Computed values

Calculations on hexagonal Zr₂TiN₃ [#194] with r2SCAN yield a ΔHf of -1.8 eV atom⁻¹.
With HSE06, we obtain for rhombohedral gadolinium oxide fluoride an average volume per atom of 14 A^3/atom.
With PBEsol, we obtain for trigonal AlGa₃P₂Sb₂ [#156] a D(E) averaged from about 0.2 eV below to about 0.2 eV above EF of 0.050 states/eV per atom.
With r2SCAN, we obtain for rhombohedral SbInS₃ [#161] a ΔHf of -0.5 eV atom⁻¹.
With optB88-vdW, we obtain for InGeTe2 [R-3m] (+1% uniaxial strain along [1-100]) a D(E) averaged from about 0.2 eV below to about 0.2 eV above EF of 0.466 states/eV per atom, a mean Fermi velocity ⟨vF⟩ of 6.802 10⁵ m/s, a strain energy per atom of 0.367 meV atom⁻¹ and a uniaxial stress (tension positive) of 0.401 GPa.
With GW (G0W0@PBE), we obtain for CdP2 [Pna21] (-0.5% uniaxial strain along [010]) a calculated bandgap of 2.0 eV. Experimentally, unstrained CdP2 (P43212) has a band gap of 2.06 eV (single crystal, 300 K).
With r2SCAN, we obtain for orthorhombic Al₂SSe₂ [#44] an average volume per atom of 24 A^3/atom.
Calculations on monoclinic Sc₂Cu₂STe₃ [#5] (+1% equibiaxial strain in (100)) with HSE06 yield a calculated direct gap Eg,dir of 1.133 eV, a strain energy per atom of 1.305 meV atom⁻¹ and a mean in-plane stress σ∥ (positive = tensile) of 0.869 GPa.